When Sb replacing Ti in TiSe2O6 [P2_1/c, monoclinic] (1/4 substitution) is calculated with PBE0, the computed largest eigenvalue gap in the neighborhood of the Fermi level is 2.144 eV, the computed E_gap (HOMO-LUMO) is 1.723 eV, the total spin moment ms of the cell is 1 μB and the largest on-site spin moment is 0.163 μB. We ran PBE+D3(BJ) on neutral Ga on the P site in cubic gallium monophosphide (supercell size: 32 atoms) (remark: doubtful: the moment doesn't fit the electron count, so bands are partly filled on this k-mesh) and found that its computed largest eigenvalue gap in the neighborhood of the Fermi level is 0.959 eV and its computed E_gap (HOMO-LUMO) is 0.000 eV. When undoped GaP (cubic, F-43m) is measured, the band gap is 2.26 eV (300 K). When aluminium trichloride [C2/m, monoclinic] (with -1.5% equibiaxial strain applied parallel to (001)) is calculated with PBEsol+D3(BJ), the computed largest eigenvalue gap in the neighborhood of the Fermi level is 4.835 eV and the computed E_gap (HOMO-LUMO) is 4.835 eV. We ran LDA on As replacing Ge (site 3 of 4) in Ge2Si5 [Cm, monoclinic] (doped with 25% arsenic) and found that its computed largest eigenvalue gap in the neighborhood of the Fermi level is 0.245 eV and its computed E_gap (HOMO-LUMO) is 0.000 eV. When In substituting for Hg in HgZnSe2 [R3m] (under -1% of biaxial strain in the (0001) plane ({111} on the underlying cubic axes), 1 in 7) is calculated with r2SCAN, the computed largest eigenvalue gap in the neighborhood of the Fermi level is 0.298 eV and the computed E_gap (HOMO-LUMO) is 0.000 eV. When ordered Sc0.25In0.25Al0.5N [R-3m, rhombohedral] is calculated with PBE, the computed largest eigenvalue gap in the neighborhood of the Fermi level is 1.534 eV and the computed E_gap (HOMO-LUMO) is 1.534 eV. We ran PBE on neutral Se on the S site (site 1 of 2) in ZnCd5S2Se4 [P3m1, trigonal] (supercell size: 36 atoms) and found that its computed largest eigenvalue gap in the neighborhood of the Fermi level is 0.665 eV. We ran AM05 on GaAl2As3 [Imm2] and found that its computed largest eigenvalue gap in the neighborhood of the Fermi level is 1.381 eV and its computed E_gap (HOMO-LUMO) is 1.381 eV. We ran PBE on Bi replacing Ti in TiSi2O6 [C222, orthorhombic] (1/4 substitution) and found that its computed largest eigenvalue gap in the neighborhood of the Fermi level is 2.905 eV and its computed E_gap (HOMO-LUMO) is 0.434 eV. When GeSiN2O [Cm, monoclinic] is calculated with HSE06@PBE, the computed largest eigenvalue gap in the neighborhood of the Fermi level is 4.924 eV and the computed E_gap (HOMO-LUMO) is 4.924 eV. We ran r2SCAN+D3(BJ)+SOC on Li replacing Cd in cadmium monosulfide [I-4m2, tetragonal] (+2% (001) epitaxial strain, dopant fraction 1/16) and found that its computed largest eigenvalue gap in the neighborhood of the Fermi level is 1.544 eV and its computed E_gap (HOMO-LUMO) is 0.000 eV. Measurements on undoped CdS (phase not stated) find a band gap of 2.4 eV (bulk crystal). We ran PW91 on Sb replacing Sn in ordered Sn0.2Si0.8C [I-4m2, tetragonal] (1/5 substitution) and found that its computed largest eigenvalue gap in the neighborhood of the Fermi level is 1.172 eV and its computed E_gap (HOMO-LUMO) is 0.000 eV. We ran PBE on a neutral Li interstitial in InGaZnO4 [R3m] (28-atom cell) and found that its computed largest eigenvalue gap in the neighborhood of the Fermi level is 1.362 eV and its computed E_gap (HOMO-LUMO) is 0.000 eV. Measurements on undoped InGaZnO4 (R-3m) find a band gap of 3.5 eV (single crystal). When C substituting for N (next to 4 In, 1 Sc and 1 Y) in Y2ScInN4 [P4mm] (1 in 16) is calculated with HSE03, the computed largest eigenvalue gap in the neighborhood of the Fermi level is 0.887 eV and the computed E_gap (HOMO-LUMO) is 0.000 eV. We ran PBEsol on a neutral P monovacancy in CuPt-ordered InP0.5As0.5 (supercell size: 28 atoms) and found that its computed largest eigenvalue gap in the neighborhood of the Fermi level is 0.532 eV and its computed E_gap (HOMO-LUMO) is 0.000 eV. We ran r2SCAN+D3(BJ) on N replacing C (site 2 of 3) in tin monocarbide [P6_3mc, hexagonal] (1/24 substitution) (remark: doubtful: the moment doesn't fit the electron count, so bands are partly filled on this k-mesh) and found that its computed largest eigenvalue gap in the neighborhood of the Fermi level is 0.477 eV and its computed E_gap (HOMO-LUMO) is 0.000 eV. When Sn replacing Cr in copper chromium disulfide [R3m, rhombohedral] (1/7 substitution) is calculated with PBE (remark: doubtful), the computed largest eigenvalue gap in the neighborhood of the Fermi level is 0.228 eV and the computed E_gap (HOMO-LUMO) is 0.095 eV. Experimentally, CuCrS2 (R3m) has a band gap of 0.83 eV (nanostructure, UV-vis-NIR absorption). When Cd substituting for Al in Ga3AlP4 [R3m] (1 in 4) is calculated with LDA, the computed largest eigenvalue gap in the neighborhood of the Fermi level is 1.243 eV and the computed E_gap (HOMO-LUMO) is 0.000 eV. When a neutral Ge monovacancy in ordered Ge1.5Si1.5N4 [P-6, hexagonal] (supercell size: 42 atoms) is calculated with r2SCAN, the computed largest eigenvalue gap in the neighborhood of the Fermi level is 2.234 eV and the computed E_gap (HOMO-LUMO) is 0.606 eV. When a neutral N self-interstitial in Zr3Si3N8 [R3, rhombohedral] (supercell size: 28 atoms) is calculated with r2SCAN0 (remark: doubtful: the k-mesh, or the interpolation on it, may be too coarse), the computed largest eigenvalue gap in the neighborhood of the Fermi level is 3.711 eV, the total spin moment ms of the cell is 0.250 μB and the largest on-site spin moment is 0.074 μB. We ran r2SCAN on neutral Mg on the Al site in AlInMgO4 [R3m, rhombohedral] (supercell size: 28 atoms) and found that its computed largest eigenvalue gap in the neighborhood of the Fermi level is 3.395 eV and its computed E_gap (HOMO-LUMO) is 0.000 eV. We ran SCAN on a neutral Ba self-interstitial in SnZrBa2O6 [P4/mmm, tetragonal] (supercell size: 30 atoms) and found that its computed largest eigenvalue gap in the neighborhood of the Fermi level is 2.182 eV and its computed E_gap (HOMO-LUMO) is 0.090 eV. Experimentally, undoped BaZr0.5Sn0.5O3 (alloy, Pm-3m) has a band gap of 4.2 eV (UV-vis diffuse reflectance at room temperature). When HgAg5SbO6 [P-31c, trigonal] is calculated with r2SCANh, the computed largest eigenvalue gap in the neighborhood of the Fermi level is 0.551 eV and the computed E_gap (HOMO-LUMO) is 0.551 eV. We ran HSE06+D3(BJ) on a neutral Se self-interstitial in gray selenium (Se) (supercell size: 27 atoms) and found that its computed largest eigenvalue gap in the neighborhood of the Fermi level is 0.684 eV and its computed E_gap (HOMO-LUMO) is 0.684 eV. Experimentally, undoped Se (P3121) has a band gap of 1.8 eV (0 K). We ran HSE06 on K replacing Ba in BaTe2O6 [P2_1/m, monoclinic] (1/4 substitution) and found that its computed largest eigenvalue gap in the neighborhood of the Fermi level is 1.716 eV, its computed E_gap (HOMO-LUMO) is 1.287 eV, its total spin moment ms of the cell is 1 μB and its largest on-site spin moment is 0.153 μB. When Se substituting for Cl in K2PtCl4 [P4/mmm] (1 in 16) is calculated with PBEsol, the computed largest eigenvalue gap in the neighborhood of the Fermi level is 1.059 eV and the computed E_gap (HOMO-LUMO) is 0.190 eV. When Si replacing B in AlBN2 [P3m1, trigonal] (-1% (0001) epitaxial strain, dopant fraction 1/9) is calculated with PBEsol+D3, the computed largest eigenvalue gap in the neighborhood of the Fermi level is 2.871 eV and the computed E_gap (HOMO-LUMO) is 0.000 eV. We ran RPBE on ordered Ga0.4Al0.6P0.8As0.2 [Cm, monoclinic] and found that its computed largest eigenvalue gap in the neighborhood of the Fermi level is 1.292 eV and its computed E_gap (HOMO-LUMO) is 1.292 eV. We ran LDA on Al2Ga3InN6 [P-4m2, tetragonal] and found that its computed largest eigenvalue gap in the neighborhood of the Fermi level is 1.504 eV and its computed E_gap (HOMO-LUMO) is 1.504 eV. We ran PBEsol on Nb replacing W in WSnNa2O6 [R-3, rhombohedral] (1/4 substitution) and found that its computed largest eigenvalue gap in the neighborhood of the Fermi level is 2.764 eV and its computed E_gap (HOMO-LUMO) is 0.000 eV. When a neutral Se monovacancy (site 1 of 3) in dialuminum triselenide [Cc, monoclinic] (supercell size: 30 atoms) is calculated with PBEsol, the computed largest eigenvalue gap in the neighborhood of the Fermi level is 1.835 eV and the computed E_gap (HOMO-LUMO) is 1.835 eV. Experiment gives undoped Al2Se3 (Cc) a band gap of 3.1 eV. When Hf2N2S [P-3m1, trigonal] is calculated with HSE06, the computed largest eigenvalue gap in the neighborhood of the Fermi level is 1.824 eV and the computed E_gap (HOMO-LUMO) is 1.824 eV.